## TiPtSi$_2$ [Pmmm], uniaxial strain ε = -1% along [010]
LAK results
cell volume per atom: 14 Å^3/atom

## BaSrCa4P2Sb2 [I4mm]
PBEsol+D3(BJ) results
cell volume per atom: 33 Å^3/atom

## ZrCu$_4$Cd [F$\bar{4}$3m]
HSE results
cell volume per atom: 15 Å^3/atom

## C30H12O4 [P-1]
rVV10 results
cell volume per atom: 9 Å^3/atom
measured: volume = 9.88 Å³/atom (298 K, diffraction)

## NaFe2BiO6 [R3], spins alternating (0001) planes
GGA-PBEsol results
cell volume per atom: 11 Å^3/atom

## LuZn$_2$ [P6/mmm]
PET-MAD-S 1.6 (machine-learned potential) results
cell volume per atom: 19 Å^3/atom

## CoAsS$_3$ [C2/m]
DFT-LDA results
cell volume per atom: 17 Å^3/atom

## platinum silicide [P6$_3$/mmc]
r²SCAN results
cell volume per atom: 16 Å^3/atom
measured: PtSi (Pnma): volume = 14.95 Å³/atom (diffraction)